Simulation summary

Bi2 Ge1 O5 in Cm by DFT-HSE06 → calculated widest gap near the Fermi level 3.020 eV, calculated gap between filled and empty levels 3.020 eV [experimental value: Bi2 Ge1 O5 (orthorhombic, Cmc21): optical gap = 3.35 eV (powder, nanostructure, from absorption edge near 370 nm, nanosheet microflowers, UV-vis diffuse reflectance)]
F6 Ti1 Zn1 in P-31c, Hf atom occupying a Ti lattice site, 1 in 6 by evGW@r²SCAN → calculated widest gap near the Fermi level 10.88 eV, calculated gap between filled and empty levels 10.88 eV
palmierite-type Sr3V2O8, Ca atom occupying a Sr lattice site (6-fold site), 1 in 12 by optPBE-vdW → calculated widest gap near the Fermi level 3.674 eV, calculated gap between filled and empty levels 3.674 eV [experimental value: undoped Sr3V2O8 (R-3m): optical gap = 3.75 eV (powder, diffuse reflectance edge)]
scheelite-type CaMoO4 by rev-vdW-DF2 → calculated widest gap near the Fermi level 3.382 eV, calculated gap between filled and empty levels 3.382 eV [experimental value: band gap = 4.76 eV (single crystal, optical absorption edge)]
Ca2 Cl11 Ge2 I1 Na4 in P1, far pair by DFT-HSE06 → calculated widest gap near the Fermi level 4.324 eV, calculated gap between filled and empty levels 4.324 eV, interaction energy of the pair (negative for attraction) 0.134 eV
Cu2 O2 Sr1 in I4_1/amd, Sc atom occupying a Cu lattice site, 1 in 12 by DFT-HSE06 → calculated widest gap near the Fermi level 1.669 eV, calculated gap between filled and empty levels 0.783 eV [experimental value: undoped Cu2 O2 Sr1 (tetragonal, I41/amd): band gap = 3.3 eV (direct)]
Al1 K1 O4 Si1 in I-4, neutral Si self-interstitial, 28-atom cell by DFT-HSE06 → calculated widest gap near the Fermi level 2.990 eV, calculated gap between filled and empty levels 2.307 eV, net spin moment of the cell 2 μB, largest spin moment on one atom 0.553 μB
Cd1 Te1, Si atom occupying a Te lattice site, 1 in 16 by WC → calculated widest gap near the Fermi level 0.485 eV, calculated gap between filled and empty levels 0.000 eV [experimental value: undoped Cd1 Te1 (F-43m): band gap = 1.5 eV (bulk)]